Computed values

formula	space group	system	method	remark	highest zone-center phonon frequency [cm⁻¹]	experiment
tetragonal HfGeSi2O8	I-4m2	-	SevenNet-l3i5 (machine-learned potential)	without LO-TO splitting	1045	-
Hf3SnS8	P-4m2	-	SevenNet-l3i5 (machine-learned potential)	without LO-TO splitting	353	-
zinc-blende GaBi	F-43m	pressure: 1 GPa	DFT (LDA)	without LO-TO splitting	196	-
theta-TaN	P-6m2	+2.4% uniaxial strain along [1-100], other dimensions held	DFT (PBEsol)	without LO-TO splitting	531	-
vacancy-ordered double perovskite Cs2PdI6	-	-	DFT (PBEsol)	without LO-TO splitting	201	-
hexagonal Sn	P63/mmc	-	DFT (LDA)	without LO-TO splitting	197	Sn (β-Sn, I41/amd): highest zone-centre phonon = 126.6 cm⁻¹ (Γ5 mode, zero-pressure value of fit to pressure data, Raman spectroscopy)
4H-SiC	P63mc	at 12 GPa, started as P63mc (form 1)	DFT (PBEsol)	without LO-TO splitting	959	SiC (3-layer polytype, F-43m) at ambient pressure: highest zone-centre phonon = 795 cm⁻¹ (Raman)
Cu2PbNP	P4/mmm	-	PET-OMat-S (machine-learned potential)	without LO-TO splitting	593	-